1. hcp Al in P63/mmc: GGA-PBE min. optical phonon freq. at Γ (imag. as negative) 139.5 cm-1
2. VO in Pm-3m: r²SCAN mass density 5.656 g/cm^3, mean distance to the closest neighbouring atom 1.946 Å, lattice parameter a 3.892 Å, mean V-site bond distance (CN = 4) 1.946 Å; vs expt.: VO (Fm-3m): density = 5.758 g/cm³
3. GdIrSn in Pnma: PBE+U volume 22.0 Å³/atom
4. LiMn4O8 in R-3m, +1% [0001] uniaxial strain: GGA-PBEsol total magnetic moment per atom 0.85 Bohr magnetons per atom
5. Si2Sn in P3m1: GGA-PBE volume 25.4 Å³/atom
6. TaNbC2 in P4/mmm: PET-MAD-S 1.6 (machine-learned potential) (remark: without LO-TO splitting) highest-frequency Γ mode without LO–TO splitting 515 cm-1
7. NbO4V in Cmmm, biaxial ε∥ = +3%, (001) plane: LAK total magnetic moment per atom 0.33 Bohr magnetons per atom
8. hexagonal Gd2O3 in P-3m1: r²SCAN largest on-site spin moment 6.753 Bohr magnetons
9. CoNiSi4 in R-3m, +1.5% [0001] uniaxial strain: GGA-PBEsol (remark: doubtful) average Poisson strain -0.349 %
10. Zr2SnTiO8 in I-42m: MACE-MPA-0 (machine-learned potential) (remark: without LO-TO splitting) highest-frequency Γ mode without LO–TO splitting 706 cm-1
11. Hf2N5Ti2Zr in R-3m, -0.75% [0001] uniaxial strain: MACE-MPA-0 (machine-learned potential) strain energy Es 0.570 meV atom⁻¹, σ (uniaxial, tension positive) -2.229 GPa
12. cubic perovskite CaO3Ti: WC volume 11.4 Å³/atom; vs expt.: CaO3Ti (Pnma): volume = 11.18 Å³/atom (298 K, diffraction)
13. N4O4Ta3V in Cm, -1.5% [010] uniaxial strain: r²SCAN lattice parameter a 12.92 Å, lattice constant b 3.798 Å, c 6.615 Å, mass density 7.649 g/cm^3, mean distance to the closest neighbouring atom 1.887 Å, minimum distance from Ta to its nearest neighbors 1.870 Å
14. Ir3O8W in Cmmm: GGA-PBE mean density of states in a window of roughly ±0.4 eV centred on EF 0.439 states/eV per atom
15. laitakarite (Bi4Se3), biaxial ε∥ = +2%, (11-20) plane: PET-OMat-S+D3(BJ) (machine-learned potential) volume 30.5 Å³/atom; vs expt.: unstrained Bi4Se3 (R-3m): volume = 30.08 Å³/atom (diffraction)
16. Co2CuRu in Imm2: GGA-PBEsol mean density of states in a window of roughly ±0.2 eV centred on EF 1.287 states/eV per atom, Fermi-surface average of vF 2.122 10⁵ m/s, spin polarization near the Fermi level -11.91 %, largest on-site spin moment 1.328 Bohr magnetons